LaBr₃(ClO₂)₂ (#12)
functional: DFT (r2SCAN)
calculated density: 4.06 g/cm3
cohesive energy (E_coh): 3.01 eV per atom

Ir₃As₁₃ (#148)
functional: DFT (r2SCAN)
V/N: 20 Å³/atom

LaNiH₆ (#166)
functional: DFT (r2SCAN)
net spin moment: 0.0 Bohr magnetons per atom

Ba2TiSi2O8 (P4bm)
functional: DFT (r2SCAN)
max. k_t²: 8.2 %
largest d_33 over all crystal orientations: 18.2 pC/N
highest longitudinal piezoelectric stress constant: 1.06 C m⁻²
maximum e31,f: 1.09 C m⁻²
highest longitudinal piezoelectric g constant: 136.8 mV m/N
maximum energy harvesting figure of merit e31,f²/ε: 9.4 GPa

LaTaO4 (Cmc21)
functional: r2SCAN+rVV10
remark: without LO-TO splitting
highest Γ-point phonon frequency: 830 cm^-1
lab value: LaTaO4 (P21/c): highest zone-centre phonon 832 cm⁻¹ (polycrystal, 97.5% dense, infrared reflectivity fit)

LaFeN2 (P4/mmm)
functional: DFT (r2SCAN)
net spin moment: 0.0 Bohr magnetons per atom

titanium orthosilicate (#65)
functional: DFT (r2SCAN)
net spin moment: 0.0 Bohr magnetons per atom

NaCuSe (P4/nmm)
functional: DFT (r2SCAN)
E_form: -0.7 eV per atom

lutetium(III) sulfide (#62)
functional: DFT (r2SCAN)
high-frequency dielectric constant ε_∞: 7.55

sulvanite-type copper tantalum telluride
functional: DFT (r2SCAN)
calculated density: 6.91 g/cm3
energy above the lowest-energy combination of other phases: -91 meV/atom
cohesive energy (E_coh): 3.92 eV per atom

LiMoN₂H₃ (#187)
functional: hybrid DFT (HSE06)
calculated minimum direct band gap: 2.38 eV

Cd(NO₃)Br (#4)
functional: r2SCAN+rVV10
calculated minimum direct band gap: 3.36 eV

NaZr₂Te₃ (#160)
functional: DFT (r2SCAN)
remark: the magnetic order is undecided
max. atomic moment: 0.09 μB
magnetisation μ_0M: 0.02 T
modulus of the electron spin polarization P(E_F): 57 %
energy change from FM to the most stable non-FM ordering: 1 meV per magnetic atom

GeIBr (#59)
functional: optB86b-vdW
E_form: -0.4 eV per atom

Ra₃Pd₂AgCd₃ (#189)
functional: DFT (r2SCAN)
calculated density: 8.30 g/cm3
cohesive energy (E_coh): 2.42 eV per atom
Fermi-level density of states: 0.496 per eV per atom

Heusler ScPd₂Sn (#225)
functional: DFT (r2SCAN)
ρ_ph(300 K) along the best-conducting direction (r2SCAN): 47.46 μΩ-cm

CuScS2 (P3m1), temperature: 300
functional: DFT (r2SCAN)
lattice contribution to the thermal conductivity at 300 K, maximized over direction (Boltzmann equation, r2SCAN functional): 4.85 W/(m K)
lattice thermal conductivity along the least conductive direction at 300 K (r2SCAN): 3.57 W/(m K)
lattice thermal conductivity anisotropy κ_max/κ_min at 300 K (r2SCAN): 1.4
mean κ_lat at 300 K with no phonon–isotope scattering (r2SCAN phonon BTE): 4.44 W/(m K)
average frequency-normalised phonon broadening at 300 K at the r2SCAN level: 3.2 %
four-phonon (4ph) share of scattering among the phonons responsible for heat transport at 300 K from the Peierls–Boltzmann equation in r2SCAN: 12 %

TiV4B4P3 (Amm2)
functional: r2SCAN+rVV10
V/N: 11 Å³/atom

KPbClF₂ (#63)
functional: r2SCAN+rVV10
net spin moment: 0.0 Bohr magnetons per atom

Nb₃AsSe₃ (#176)
functional: r2SCAN+rVV10, from the Fermi surface
average plasma frequency: 1.82 eV

LiNiAlSi (#216)
functional: DFT (r2SCAN)
calculated bandgap energy: 0.0 eV

La₂AsI₂ (#164)
functional: phonons alone in PBEsol, at 300 K
electron λ_mfp(300 K): 8.4 nm

KNa(IO3)2 (R3)
functional: DD-r2SCANH with spin-orbit coupling
calculated bandgap energy: 5.4 eV

CaLaTc4Si4 (P4/nmm)
functional: DFT (r2SCAN)
E_form: -0.6 eV per atom